LiF (Fm-3m), -0.5% uniaxial strain along [001] by PBEsol => total energy per atom referenced to zero strain 0.072 meV per atom, uniaxial normal stress (compression negative) -0.553 GPa
Co1 Mg1 O6 Ti2 (R3) by LDA+U => net spin moment 0.30 μB per atom
Ge3 N8 Si3 (P6̄), +2.4% biaxial (0001) strain at constant perpendicular cell length by PBEsol => average distance from each atom to its closest neighbor 1.791 Å, minimum distance from Si to its nearest neighbors 1.765 Å, maximum first-shell Si–neighbour separation r_max 1.774 Å
GeSi2N4 (P21/m), -0.5% biaxial strain in the (010) plane by PBEsol (remark: doubtful) => electron effective mass 0.43 m_e
Ruddlesden-Popper Sr₂HfO₄ by SevenNet-0 (machine-learned potential) => lowest optical phonon frequency at Γ (imaginary shown as negative) 46.37 cm^-1
Cd2 Hg1 Se1 Te2 (P3m1) by Stillinger-Weber (force field) => volume per atom 31.8 A^3/atom
C16 Zr₂Ni, (001) in-plane biaxial strain of +1.6% by BLYP => volume per atom 19.4 A^3/atom; vs lab value: unstrained Zr2Ni (I4/mcm): volume = 18.47 Å³/atom (diffraction)
Co1 Mn1 Ni6 (P4/mmm) by r2SCAN (remark: doubtful: it includes the strain energy of another functional's geometry) => formation enthalpy -0.10 eV atom⁻¹
rutile SnO2 (P42/mnm), +3% biaxial strain in the (001) plane by PBE (remark: without LO-TO splitting) => highest-frequency Γ mode without LO–TO splitting 656 cm^-1; vs lab value: unstrained SnO2 (rutile, P42/mnm): highest zone-centre phonon = 782 cm⁻¹ (single crystal, B2g)
As1 Se3 Tl3 (R3m) by PET-OMat-S (machine-learned potential) => volume per atom 31.4 A^3/atom; vs lab value: volume = 28.50 Å³/atom (diffraction)
In1 Te1 (Pnnm) by TPSS => formation enthalpy -0.27 eV atom⁻¹; vs lab value: In1 Te1 (I4/mcm): formation enthalpy = -0.369 eV/atom (298.15 K, direct synthesis in a calorimetric bomb)
Ge2 Nb1 Ti1 (Cmmm) by r2SCAN => DOS within ~0.2 eV of EF 0.494 states/eV per atom, average band velocity magnitude at EF 4.382 10⁵ m/s